[PBEsol] hcp yttrium: bulk modulus = 42 GPa [measured: bulk modulus 41.2 GPa (CRC Handbook value)]
[rev-vdW-DF2] NiGeTe2 (space group P4/nmm): volume = 24.5 Å³ per atom
[PBE0] ZnLi2GeS4 (space group I-42m): calculated smallest direct gap = 4.121 eV [measured: ZnLi2GeS4 (β, monoclinic, Pc): band gap 3.49 eV]
[rVV10] Lu2Br5 (space group P21/m), -3% uniaxial strain along [010]: volume = 28.3 Å³ per atom
[PBEsol] Pb4CGe3 (space group P3m1): volume = 26.6 Å³ per atom
[PBEsol] CdLi2SiS4 (space group I-42m): density = 2.913 g/cm³, mean distance to the nearest neighbour = 2.251 Å, lattice constant a = 5.430 Å, mean distance from the Li site to its 4 nearest neighbours = 2.391 Å [measured: CdLi2SiS4 (orthorhombic, Pmn21): density 2.88 g/cm³ (X-ray density)]
[SevenNet-0 (machine-learned potential)] ZnCuAs (space group P6_3mc): shear modulus (Hill average) = 21.05 GPa, Young's modulus (Hill average) = 57.13 GPa, elastic constant C11 = 129.7 GPa, elastic constant C12 = 81.65 GPa, elastic constant C13 = 36.33 GPa, elastic constant C33 = 76.43 GPa
[PET-OMAD-S (machine-learned potential)] HfZnBi (space group I4/mmm): volume = 21.8 Å³ per atom